HISS predicts that hexagonal HfTa2 (P6/mmm) has a volume of 20 Å³/atom.
LDA gives tetragonal RuWO5 (I4mm) a net magnetic moment of 0.0 μB/atom.
PBEsol gives tetragonal AgSc2AsSe2 (I-4m2) a bulk modulus of 56 GPa.
RPA@r²SCAN predicts that tetragonal TiNbRu (I4mm) has a formation energy of -0.4 eV/atom.
HSE06+D3(BJ) predicts that Ga3TeSe2 (Cm) (+1% biaxial strain in the (001) plane) has a volume of 26 Å³/atom.
HSE06 predicts that cubic CaMgScIn (F-43m) has a bulk modulus of 46 GPa.
r2SCAN predicts that monoclinic Ta2Li (P21/m) (at 5 GPa) (remark: without LO-TO splitting) has a highest zone-center phonon frequency of 436 cm-1.
PBEsol+D3 gives AgIn2Ga3S4Se4 (P2) (remark: doubtful: it includes the strain energy of another functional's geometry) a formation energy of -0.6 eV/atom.
optB88-vdW gives Ca3RhC4 (C2/m) (remark: doubtful: it includes the strain energy of another functional's geometry) a formation energy of -0.3 eV/atom.
r2SCAN predicts that tetragonal Cd4SnSe5 (I4/mmm) (+2% uniaxial strain along [110]) has a density of states within about 0.2 eV of the Fermi level of 0.130 states/eV per atom, an energy relative to the unstrained cell of 2.451 meV/atom and a uniaxial stress, positive in tension of 1.702 GPa.
r2SCAN predicts that rhombohedral La2LuAlS6 (R3) has a formation energy of -2.1 eV/atom.
LDA predicts that orthorhombic ScNiC2 (Amm2) has a formation energy of -0.4 eV/atom.
PET-OMat-S (machine-learned potential) predicts that cubic TiNH (F-43m) (+4.5% shear strain between [001] and [110]) has a lowest optical phonon at the zone centre (negative if imaginary) of 291.2 cm⁻¹.
SevenNet-0 (machine-learned potential) predicts that RuP4 (C2221) (remark: without LO-TO splitting) has a highest zone-center phonon frequency of 363 cm-1.
HSE06 gives rhombohedral NiMn (R-3m) a volume of 14 Å³/atom. Experiment gives NiMn (P4/mmm) a volume of 11.89 Å³/atom (diffraction).
LDA (VWN) predicts that tetragonal WPtCd (P4/nmm) (+1.5% biaxial strain in the (001) plane) has a density of states within about 0.2 eV of the Fermi level of 0.503 states/eV per atom.
rSCAN gives O1-nickel dioxide (+1.2% shear strain between [1-100] and [0001]) a calculated band gap of 1.3 eV.
rVV10 gives trigonal ordered Hf0.5Ti0.5S2 (P-3m1) (remark: without LO-TO splitting) a highest zone-center phonon frequency of 336 cm-1.
rMS-RPBEl gives layered perovskite Sr2VO4 (+3% biaxial strain in the (001) plane, other dimensions held) a calculated band gap of 0.0 eV. Experiment gives Sr2VO4 (I4/mmm) a band gap of 0.2 eV (film, optical conductivity).
WC predicts that half-Heusler NbIrGe (F-43m) has a mean electron effective mass of 0.22 m_e.
MS2 predicts that trigonal Ru2Ni (P-3m1) (+1.6% biaxial strain in the (0001) plane) has a density of states within about 0.2 eV of the Fermi level of 1.404 states/eV per atom, a mean Fermi velocity of 3.603 10⁵ m/s and a mean in-plane stress, positive in tension of 9.756 GPa.
HSE06+D3(BJ) gives monoclinic SbNTe (P21/c) (+2% biaxial strain in the (001) plane) (remark: doubtful: the result may have an error that comes from the set-up or the analysis) a lowest optical phonon at the zone centre (negative if imaginary) of -36.53 cm⁻¹.
HSE06 predicts that orthorhombic Ag3Zn5 (Cmmm) has a calculated band gap of 0.0 eV.
r2SCAN gives RbMgSb (P4/nmm) a lowest optical phonon at the zone centre (negative if imaginary) of 63.47 cm⁻¹, a mean lattice thermal conductivity at 300 K of 3.116 W/(m K), a lattice thermal conductivity across the c axis at 300 K of 3.972 W/(m K), a lattice thermal conductivity along the c axis at 300 K of 1.404 W/(m K) and a mean lattice thermal conductivity at 300 K with a single isotope of each element of 3.184 W/(m K).